Simulation summary

At the DFT (PBE) level, a neutral As-site vacancy ($\mathrm{V_{As}}$) in GaIn$_2$As$_2$Sb (space group P$\bar{3}$m1, #164) (-0.8% biaxial strain in the (0001) plane of the ordered structure, 24-atom supercell) shows a mean outward relaxation of the nearest neighbours around the defect of -0.094 Å and a largest displacement of a host atom of 1.268 Å.

According to optB88-vdW, Se replacing As ($\mathrm{Se_{As}}$) in Cu$_4$SrAs$_2$ (space group R$\bar{3}$m, #166) (on 1 of 8 sublattice sites) has an average DOS within approximately ±0.4 eV of the Fermi level of 0.208 states/eV per atom.

According to rev-vdW-DF2, a sheet of WSeTe (space group P$\bar{3}$m1, #164) (layer number N = 1) has a calculated band gap E$_g$ of 1.41 eV.

At the DFT (PBE) level, the Ag$_2$Na$_3$Cl$_5$ (010) surface (space group Immm, #71) (film 11.0 angstroms in thickness) shows an ionization potential (IP) of 5.18 eV.

At the DFT (PBE) level, ordered Sc$_{0.5}$Al$_{0.5}$N (space group P3m1, #156) shows a calculated max. energy gap near E$_F$ of 3.192 eV and a calculated ε(lowest unoccupied) − ε(highest occupied) of 3.192 eV.

At the DFT (PBE) level, Zr replacing Ti ($\mathrm{Zr_{Ti}}$) in Co$_6$WTi (space group P4/mmm, #123) (on 1 of 4 sublattice sites) shows a ΔE$_{sub}$ of 0.53 eV.

In experiments on W0.5Mo0.5Se2 (monolayer, P63/mmc), the optical gap is 1.57 eV (monolayer, 300 K, photoluminescence). According to HSE06@PBE, a sheet of ordered W$_{0.5}$Mo$_{0.5}$Se$_2$ (space group C2/m, #12) (3 layers thick) has a calculated band gap E$_g$ of 1.46 eV.

At the PBE+D3(BJ) level, a sheet of ordered InTe$_{0.5}$Se$_{0.5}$ (space group Cm, #8) (layer number N = 1) (remark: doubtful) shows an ionization potential (IP) of 5.61 eV.

According to DFT (PBE), the double perovskite TiLa$_2$MgO$_6$ (010) surface (film 11.1 angstroms in thickness) has an ionization potential (IP) of 5.75 eV.

According to DFT (PBE), ordered AlP$_{0.6}$Sb$_{0.4}$ (space group Cm, #8) has a harmonic mean of the directional hole effective masses of 0.310 m₀.

At the MACE-MPA-0+D3(BJ) (machine-learned potential) level, a neutral Ti-site vacancy ($\mathrm{V_{Ti}}$) in barium titanate (space group Pm, #6) (relative to the pure elements, supercell of 30 atoms) shows a defect formation enthalpy ΔH$_f$ of 13.81 eV.

According to HSE06 hybrid DFT, a sheet of CdMgCl4 has an electron affinity (EA) of 3.29 eV.

At the DFT (PBE) level, the AuCo (110) surface (space group P4/mmm, #123) (film 7.8 angstroms in thickness) shows an average DOS within approximately ±0.2 eV of the Fermi level of 1.392 states/eV per atom, a spin polarisation in the vicinity of the Fermi level of -74.88 % and a largest local spin magnetic moment μ$_{spin}$ of 1.952 Bohr magnetons.

When PtHfSi (Pnma) is measured, a = 6.55, b = 3.881, c = 7.505 Å (quoted from experiment, on the paper's own axes). According to r2SCAN meta-GGA, PtHfSi (space group Pnma, #62) has a unit-cell edge length a of 6.562 Å, a unit-cell parameter b of 3.882 Å and a cell length c of 7.518 Å.

At the PET-MAD-S 1.6+D3(BJ) (machine-learned potential) level, I replacing S ($\mathrm{I_{S}}$) in 1T-hafnium disulfide (space group P$\bar{3}$m1, #164) (+1.6% biaxial strain in the (0001) plane, 1/18 doping) shows a ΔE$_{sub}$ of 0.63 eV.

According to PBE+D3, a neutral Ga vacancy (site 1 of 3) in InGa5As6 (space group Pmm2) (24-atom cell, from the pure elements) (remark: doubtful: it includes the strain energy of another functional's geometry) has a defect formation enthalpy ΔH$_f$ of 3.06 eV.

According to BLYP+D3, the ordered InSe$_{0.5}$S$_{0.5}$ (100) surface (space group Pmn2$_1$, #31) (film 6.1 angstroms in thickness) has an electron affinity (EA) of 4.17 eV.

According to PBE0, Se replacing I ($\mathrm{Se_{I}}$) in cesium dichloroiodide (space group R$\bar{3}$m, #166) (on 1 of 8 sublattice sites) has a calculated ε(lowest unoccupied) − ε(highest occupied) of 1.962 eV, a total spin moment per cell of 1 Bohr magnetons and a largest local spin magnetic moment μ$_{spin}$ of 0.498 Bohr magnetons.

According to TPSS, the alpha-LiFeO2-type lithium indium oxide (110) surface (film 7.7 angstroms in thickness) has an electron affinity (EA) of 3.61 eV.

At the PBEsol+D3(BJ) level, the Al$_2$NP (11$\bar{2}$0) surface (space group R3m, #160) (film 6.9 angstroms in thickness) shows an ionization potential (IP) of 5.28 eV.

At the DFT (PBE) level, CrTiN$_2$ (space group P4/mmm, #123) shows a formation energy of -1.09 eV/atom.

At the PET-OMat-S (machine-learned potential) level, In substituting for Li in LiMg2Ga (space group Fm-3m) (1 in 8) shows a ΔE$_{sub}$ of 0.65 eV.

In the lab, undoped Al2S3 (α, P61) shows a band gap of 4.1 eV (300 K). At the r2SCAN0 level, a neutral S interstitial ($\mathrm{S_{i}}$) in aluminum sulfide (space group R$\bar{3}$c, #167) (30-site supercell) shows a calculated max. energy gap near E$_F$ of 3.464 eV and a calculated ε(lowest unoccupied) − ε(highest occupied) of 3.464 eV.

According to DFT (PBE), a neutral Co-site vacancy ($\mathrm{V_{Co}}$) (14-fold site) in FeCo (space group C2/m, #12) (24-site supercell) has an average DOS within approximately ±0.4 eV of the Fermi level of 0.759 states/eV per atom, a spin polarisation in the vicinity of the Fermi level of -51.72 %, a total spin moment per cell of 50.76 Bohr magnetons and a largest local spin magnetic moment μ$_{spin}$ of 2.767 Bohr magnetons.